Computed values

- Cs2SiP2 [Ibam, #72]: DFT-HSE06 calculated band-gap energy 2.04 eV
- V5S8 [P63/mmc, #194]: DFT-r2SCAN (remark: the magnetic order is undecided) largest atom-resolved magnetic moment 1.74 μB, magnetization 0.15 T, absolute value of the spin polarization at EF 7 %, E(lowest non-FM order) − E(FM) 3 meV per magnetic atom; vs measured: V5S8 (C2/m): ordered moment 1.5 μB (for V, neutron diffraction)
- Y3CBi [Cmmm, #65], (110) slab: DFT-r2SCAN surface energy γ 0.78 J/m^2
- CoPt2 [P-3m1]: DFT-r2SCAN ΔEf -0.07 eV atom⁻¹